DFT results

Formula, Symmetry, Case, Functional, Result, experimental value
Zn5Se4S, No. 160, -, HSE06 hybrid DFT, theoretical band gap 2.50 eV, "ZnS0.2Se0.8 (P63mc): band gap 2.84 eV (nanostructure, UV-vis absorption edge)"
Ba3P2F4, No. 21, -, r2SCAN meta-GGA, formation energy -3.09 eV/atom, -
Ti4CrGa3 intermetallic, No. 140, -, r2SCAN meta-GGA, volume 15.8 Å³/atom, -
Ba10Ir3O18(O2), C2, -, DFT (PBEsol), magnetic moment 0.00 μB/atom, -
Li3ScNi2 intermetallic, No. 143, -, r2SCAN meta-GGA, density 3.27 g/cm³; energy above competing phases 81 meV/atom; cohesive energy 3.17 eV/atom; states at Fermi level 0.57 per eV per atom, -
GaSb (gallium antimonide), No. 166, -, r²SCAN+rVV10, theoretical least direct gap 0.45 eV, "GaSb (sphalerite, F-43m): band gap 0.72 eV"
Ru2AgP3, Pnma, -, r²SCAN+rVV10, volume 14.7 Å³/atom, -
Hf2Si (hafnium silicide), No. 140, (1 0 1)-oriented surface, r2SCAN meta-GGA, surface energy 2.32 J/m2, -
Na3Sr5Nb4V4O24, No. 5, -, r2SCAN meta-GGA, volume 12.0 Å³/atom, -
tetragonal MnFeAs, -, -, r2SCAN meta-GGA, density 7.03 g/cm³; energy above competing phases 4 meV/atom; cohesive energy 3.88 eV/atom; states at Fermi level 0.34 per eV per atom, -
Fe2SiO3Se, I4/mmm, -, r²SCAN+rVV10, volume 16.6 Å³/atom, -
Zr2Mn3Ge, P63/mmc, -, r2SCAN meta-GGA, volume 16.8 Å³/atom, -
GdCoGe, P4/nmm, -, r2SCAN meta-GGA, density 8.48 g/cm³; energy above competing phases 17 meV/atom; cohesive energy 4.81 eV/atom; states at Fermi level 0.52 per eV per atom, -
RbNaMn2P2 (rubidium sodium manganese phosphide), No. 129, -, HSE06 hybrid DFT, theoretical least direct gap 1.89 eV, -
Ca6La4Y2O15 (calcium lanthanum yttrium oxide), No. 12, -, r2SCAN meta-GGA, formation energy -3.44 eV/atom, -
Mg5Se3 (magnesium selenide), No. 129, -, r²SCAN+rVV10, density 3.53 g/cm³; energy above competing phases 26 meV/atom; cohesive energy 3.23 eV/atom; states at Fermi level 0.09 per eV per atom, -
Ba6Ca3SiSb2N2, P-3m1, -, HSE06 hybrid DFT, theoretical band gap 0.00 eV, -
Sb2SeS2, No. 62, -, HSE06+D3, magnetic moment 0.00 μB/atom, -
GdCo intermetallic, No. 141, -, r2SCAN meta-GGA, magnetic moment 0.00 μB/atom, -
FePdSnGeS4, P-1, no spin, r²SCAN+rVV10, density 5.37 g/cm³; cohesive energy 3.90 eV/atom; states at Fermi level 0.432 per eV per atom, -
Ni2CuC2 (nickel copper carbide), No. 127, -, r2SCAN meta-GGA, formation energy 0.52 eV/atom, -
Fe2SBr2, No. 12, -, r2SCAN meta-GGA, largest atomic moment 3.39 μB; magnetisation 0.00 T; lead of parallel spins over the best other order -126 meV per magnetic atom, -
CaCuMn2Tc4O12, Immm, -, r²SCAN+U, largest atomic moment 4.15 μB; magnetisation 0.00 T; lead of parallel spins over the best other order -176 meV per magnetic atom, -
Cs2LaF5 (cesium lanthanum fluoride), No. 62, (0 0 1)-oriented surface, r2SCAN meta-GGA, surface energy 0.21 J/m2, -
CsGe (cesium germanide), No. 218, -, HSE06 hybrid DFT, theoretical least direct gap 1.95 eV, -
LiMg2CoFeS5, No. 1, -, r2SCAN meta-GGA, volume 20.6 Å³/atom, -
ZnGeSb2, P21/c, -, HSE06 hybrid DFT, theoretical band gap 0.00 eV, -
Y3Se2S, Immm, -, the RPA on the bulk modulus (on r²SCAN's orbitals), bulk modulus by the RPA 96 GPa, -
GdBiO3 (gadolinium bismuth oxide), No. 148, -, HSE06 hybrid DFT, theoretical band gap 3.89 eV, "GdBiO3 (fluorite-type cubic, Fm-3m): band gap 2.25 eV (powder, UV-Vis diffuse reflectance)"
NaSnTe (sodium tin telluride), No. 164, -, optB86b-vdW, volume 37.6 Å³/atom, -
ScBe4C2N(1 1 1) surface, No. 11, -, r2SCAN meta-GGA, surface energy 1.36 J/m2, -
SbAs, No. 62, -, r²SCAN+rVV10, formation energy 0.01 eV/atom, -